Computed values

| compound | symmetry | case | theory | remark | result | experiment |
|---|---|---|---|---|---|---|
| MoSeS | P-3m1 | - | PBE0 | - | calculated widest gap near the Fermi level 1.764 eV; calculated gap between filled and empty levels 1.764 eV | MoSeS (Janus 1H monolayer, P3m1): optical gap = 1.75 eV (monolayer, 77 K, photoluminescence) |
| β-Si3N4 | - | Sb_Si, 1 of 12 replaced | GGA-PBEsol | - | calculated widest gap near the Fermi level 1.842 eV; calculated gap between filled and empty levels 0.000 eV | undoped Si3N4 (Fd-3m): band gap = 5.05 eV |
| monoclinic HfO2 | P2_1/c | - | GGA-PBEsol | - | calculated widest gap near the Fermi level 3.897 eV; calculated gap between filled and empty levels 3.897 eV | band gap = 5.8 eV (monoclinic) |
| FeAsS | P21/c | Se substituting for As, 1 in 12 | GGA-PBEsol | - | calculated widest gap near the Fermi level 0.637 eV; calculated gap between filled and empty levels 0.000 eV | undoped FeAsS (P21/c): band gap = 0.78 eV |
| InAlPAs | P3m1 | S substituting for P, 1 in 9 | PBE0 | - | calculated widest gap near the Fermi level 0.896 eV; calculated gap between filled and empty levels 0.485 eV; net spin moment of the cell 1 μB; largest spin moment on one atom 0.038 μB | - |
| InGaN2 | R3m | - | PBE0 | doubtful | calculated widest gap near the Fermi level 1.774 eV | In0.5Ga0.5N (alloy, wurtzite, P63mc): band gap = 1.75 eV (film, 295 K, optical absorption) |
| In3GaAlP5 | R3m | Pb substituting for In (site 3 of 3), 11.1% Pb | r2SCAN meta-GGA | - | calculated widest gap near the Fermi level 0.944 eV; calculated gap between filled and empty levels 0.000 eV | - |
| Ruddlesden-Popper Ba2ZrO4 | I4/mmm | neutral V_Ba, 35-atom supercell | DFT-LDA | - | calculated widest gap near the Fermi level 3.194 eV; calculated gap between filled and empty levels 0.000 eV | - |
| trigonal Ge2Sc2Te5 | P-3m1 | - | rev-vdW-DF2 | - | calculated widest gap near the Fermi level 0.650 eV; calculated gap between filled and empty levels 0.650 eV | - |
| Cd2SSe | R3m | neutral S-on-Se antisite (site 2 of 2), 32-atom cell | DFT-LDA | - | calculated widest gap near the Fermi level 0.384 eV; calculated gap between filled and empty levels 0.384 eV | - |
| orthorhombic KMgP | Cmme | Ca_K, biaxially strained by -4.5% in the ordered crystal's own (110) plane, 1 out of 8 | r2SCAN meta-GGA | - | calculated widest gap near the Fermi level 2.104 eV; calculated gap between filled and empty levels 0.000 eV | - |
| rhombohedral ordered Mg0.75Zn0.25O | R-3m | neutral V_O (next to 3 Mg and 3 Zn), 32-atom supercell | PBEsol0 | - | calculated widest gap near the Fermi level 3.826 eV; calculated gap between filled and empty levels 3.826 eV | - |
| trigonal HfSiC2 | P3m1 | neutral V_Hf (site 1 of 3), 36-atom supercell | HSE06 hybrid DFT | doubtful: the moment doesn't fit the electron count, so bands are partly filled on this k-mesh | calculated widest gap near the Fermi level 0.294 eV; calculated gap between filled and empty levels 0.000 eV; net spin moment of the cell 1 μB; largest spin moment on one atom 0.405 μB | - |
| rhombohedral CdMnS2 | R3m | - | B3LYP | - | calculated widest gap near the Fermi level 2.283 eV; calculated gap between filled and empty levels 2.283 eV; largest spin moment on one atom 4.425 μB | Mn0.5Cd0.5S (alloy): optical gap = 2.24 eV (powder, direct-gap plot, (αhν)^2, diffuse reflectance Tauc plot) |
| Mg3S2Se | P3m1 | As substituting for S (site 2 of 2), 1 in 8 | DFT-LDA | - | calculated widest gap near the Fermi level 1.960 eV; calculated gap between filled and empty levels 0.000 eV | - |
| monoclinic ordered Si0.75Ge0.25O2 | C2 | - | PBE0@PBE | - | calculated widest gap near the Fermi level 7.515 eV; calculated gap between filled and empty levels 7.515 eV | - |
| InAlN2 | Pmn21 | - | GGA-PBE | - | calculated widest gap near the Fermi level 1.106 eV; calculated gap between filled and empty levels 1.106 eV | Al0.5In0.5N (alloy, wurtzite, P63mc): optical gap = 2.56 eV (film, sputtered on sapphire, degenerate n-type 10^20-10^21 cm-3, Burstein-Moss shifted) |
| monoclinic ZrO2 | P2_1/c | neutral V_O (3-fold site), 24-atom supercell | HSE06@PBE | - | calculated widest gap near the Fermi level 3.894 eV; calculated gap between filled and empty levels 1.451 eV | undoped ZrO2 (P21/c): band gap = 5.5 eV |
| ScB3O6 | C2 | Mg substituting for Sc, 1 in 4 | r2SCAN meta-GGA | - | calculated widest gap near the Fermi level 5.069 eV; calculated gap between filled and empty levels 0.000 eV | - |
| cuprite (Cu2O) | - | N_O, dopant: N, 25% | MS2 | - | calculated widest gap near the Fermi level 0.966 eV; calculated gap between filled and empty levels 0.000 eV | undoped Cu2O (Pn-3m): band gap = 2.0 eV (bulk) |
| stishovite (SiO2) | - | - | HSE06 hybrid DFT | - | calculated widest gap near the Fermi level 7.492 eV; calculated gap between filled and empty levels 7.492 eV | optical gap = 8.75 eV (single crystal, 290 K, optical absorption threshold) |
| trigonal SnSi5 | P3m1 | - | GGA-PBEsol | - | calculated widest gap near the Fermi level 0.217 eV; calculated gap between filled and empty levels 0.217 eV | - |
| monoclinic Pb4CdS4Se | Cm | P_S (site 3 of 4), dopant: P, 12.5% | GGA-PBEsol | - | calculated widest gap near the Fermi level 0.470 eV; calculated gap between filled and empty levels 0.000 eV | - |
| wurtzite CdS | P6_3mc | Mn_Cd, dopant: Mn, 25% | LDA+U | - | calculated widest gap near the Fermi level 0.829 eV; calculated gap between filled and empty levels 0.829 eV | undoped CdS (P63mc): band gap = 2.4 eV (bulk) |